V4SiC3 (space group P63/mmc)
functional: r2SCAN
atomic volume: 10.1 Å^3/atom

La4Zn3Sb8 (space group I-42m)
functional: r2SCAN+rVV10
atomic volume: 27.3 Å^3/atom

InGeF3 (space group P21)
functional: r2SCAN+rVV10
atomic volume: 17.9 Å^3/atom

YIr2Si (space group I41/amd)
functional: r2SCAN
atomic volume: 17.8 Å^3/atom

Tl3PmY2S6 (space group C2/m)
functional: r2SCAN+rVV10
atomic volume: 26.2 Å^3/atom

Ca2NiCuSn4 (space group Amm2)
functional: r2SCAN
atomic volume: 23.4 Å^3/atom

C6H5Cl3KNO5Ru (space group P-1)
functional: r2SCAN+rVV10
atomic volume: 13.9 Å^3/atom
measured: volume 14.51 Å³/atom (200 K, diffraction)

Nb4CoSi (space group P4/mcc)
functional: r2SCAN
atomic volume: 15.9 Å^3/atom

Zn3Co2Al4O12 (space group C2/m)
functional: r2SCAN+U
atomic volume: 9.4 Å^3/atom

CeBeSc2N4 (space group Cmcm)
functional: r2SCAN
atomic volume: 11.3 Å^3/atom

CaIrGaAl (space group C2/m)
functional: r2SCAN
atomic volume: 19.7 Å^3/atom

Y3Ni2Cu9 (space group Immm)
functional: r2SCAN
atomic volume: 15.2 Å^3/atom

FeAgSn4 (space group I4/mcm)
functional: r2SCAN
atomic volume: 21.7 Å^3/atom

PuBO3 (space group P21/m)
functional: r2SCAN
atomic volume: 12.2 Å^3/atom

Sr2CaS3 (space group P-3m1)
functional: r2SCAN+rVV10
atomic volume: 25.7 Å^3/atom

Sr2Ir4GaGe3 (space group P-4m2)
functional: r2SCAN
atomic volume: 18.8 Å^3/atom